Computed values

## Pb2Se4Si in P2_1/c, no. 14, +3% [001] uniaxial strain, lateral dimensions fixed
DFT (r2SCAN) results
strain energy per atom: 2.366 meV atom⁻¹
uniaxial stress (+ tensile, − compressive): 0.841 GPa

## Ba2Ni3P4 in Ibam, no. 72
DFT (PBE) results
largest single-site spin moment (m_max): 0.000 Bohr magnetons

## HfN6TaV4 in P3m1, no. 156
revPBE results
computed band-gap energy: 0.00 eV

## silver ferrite in Cmcm, no. 63, +3% [100] uniaxial strain, lateral dimensions fixed
PET-OMat-S (machine-learned potential) results
highest Γ-point phonon frequency of the simulation cell: 616.6 1/cm
strain energy per atom: 6.716 meV atom⁻¹
uniaxial stress (+ tensile, − compressive): 5.351 GPa

## cubic perovskite strontium hafnate, pressure: 2 GPa
DFT (PBEsol) results
computed minimum direct band gap: 3.942 eV
lab value: SrHfO3 (Pnma): band gap = 6.1 eV (film, spectroscopic ellipsometry)

## SiWO5 in Pm, +0.5% biaxial strain in the (001) plane
DFT (PBEsol) results
remark: doubtful
directionally averaged hole effective mass (harmonic mean): 3.436 m₀

## CdF3Li in Pm-3m, no. 221
PET-MAD-S 1.6 (machine-learned potential) results
bulk modulus: 67 GPa

## rock-salt titanium mononitride in Fm-3m, no. 225
DFT (PBEsol) results
average DOS within approximately ±0.2 eV of the Fermi level: 0.403 states/eV per atom
average electron speed at the Fermi level: 7.317 10⁵ m/s

## TaNb3N4 in R-3m
r²SCAN+SOC results
computed band-gap energy: 0.00 eV

## NiAs-type CrSb in P63/mmc, at 7.5 GPa
DFT-LDA results
length of lattice vector a: 3.814 Å
lattice parameter c: 5.519 Å
theoretical density: 8.301 g cm⁻³
mean NN distance: 2.598 Å
minimum first-shell coordination distance d_min of Sb: 2.598 Å
first-shell Sb bond distance (max.): 2.598 Å
lab value: CrSb (NiAs type, P63/mmc) at ambient pressure: a = 4.11, c = 5.46 Å; CrSb (P63/mmc) at ambient pressure: density = 7.11 g/cm³

## CCrNTi in Cm, no. 8, +1.5% (001) biaxial strain
DFT (PBEsol) results
computed band-gap energy: 0.00 eV

## PtS4Sn in P3m1, no. 156
PBE+D3(BJ) results
atomic volume: 20.5 A^3/atom

## InNaTe2 in I4/mcm, no. 140, pressure: 2 GPa
MACE-MPA-0 (machine-learned potential) results
atomic volume: 30.0 A^3/atom
lab value: InNaTe2 (I4/mcm) at ambient pressure: volume = 31.53 Å³/atom (diffraction)

## ThB2C in R-3m
DFT (PBEsol) results
remark: without LO-TO splitting
ω_max(Γ): 1347 1/cm

## AuCoSn8 in C222, no. 21
vdW-DF-cx results
formation energy per atom: -0.07 eV per atom

## C2NbZr in P4/mmm, no. 123
PET-MAD-S 1.6 (machine-learned potential) results
atomic volume: 12.1 A^3/atom

## Mg5S6Zn in Cmmm, no. 65
HSE06@PBE results
computed minimum direct band gap: 2.509 eV

## CoFeGa4O8 in F-43m, no. 216, pressure: 9 GPa
SevenNet-0 (machine-learned potential) results
atomic volume: 10.4 A^3/atom

## AlCu in Pm-3m, no. 221
WC results
average DOS within approximately ±0.2 eV of the Fermi level: 0.339 states/eV per atom
average electron speed at the Fermi level: 9.070 10⁵ m/s

## HfMoSi2 in Pmm2, no. 25
DFT (PBEsol) results
formation energy per atom: -0.41 eV per atom

## Al3Au2Co2In3 in Pm, no. 6, -1.2% (001) biaxial strain
DFT-LDA results
remark: doubtful
average DOS within approximately ±0.2 eV of the Fermi level: 0.352 states/eV per atom

## F6FeK2Mg in Cmmm, no. 65
PBE+U results
largest single-site spin moment (m_max): 3.790 Bohr magnetons

## A15 SiTa3 in Pm-3n, no. 223
DFT (PBEsol) results
bulk modulus: 211 GPa

## Al3InN6Sc2 in Amm2, no. 38, +1% (001) biaxial strain
DFT (PBE) results
strain component in the direction normal to (001): -0.821 %